CrRu5Al4 (P4/mmm) / PET-OMat-S (machine-learned potential) / volume per atom 13.4 Å3/atom
Zr3Ti5Si4 (Pm) / r2SCAN / volume per atom 17.0 Å3/atom
Ti3Al (trititanium aluminide) (Pmmn) / PET-OMat-S (machine-learned potential) / volume per atom 16.8 Å3/atom; vs observed: Ti3Al (P63/mmc): volume 16.72 Å³/atom (300 K, diffraction)
Li2H6SO3 (Amm2) / rev-vdW-DF2 / volume per atom 9.1 Å3/atom
Na2TiF6 (sodium hexafluorotitanate) (P-31m) / MS1 / volume per atom 13.0 Å3/atom; vs observed: Na2TiF6 (P-3m1): volume 13.93 Å³/atom (diffraction)
ZnIn2SiN4 (I-42m) / PBEsol (remark: doubtful: it relaxed to a cell whose proportions differ from the given one's by over 8%) / volume per atom 12.7 Å3/atom
LaAu4 (I4/mmm) / PET-OMat-S (machine-learned potential) / volume per atom 22.1 Å3/atom
rock-salt vanadium nitride / SevenNet-l3i5 (machine-learned potential) / volume per atom 8.8 Å3/atom; vs observed: volume 8.82 Å³/atom (293 K, diffraction)
Rb2AgCoCl6 (P-3m1) / WC / volume per atom 26.5 Å3/atom
MgPdAu6 (I4/mmm) / r2SCAN / volume per atom 17.0 Å3/atom
Ba4GeBr4 (P-1) / PET-OMAD-S (machine-learned potential) / volume per atom 42.6 Å3/atom
Bi4O7 (P-1) / PBEsol / volume per atom 15.4 Å3/atom; vs observed: volume 15.47 Å³/atom (diffraction)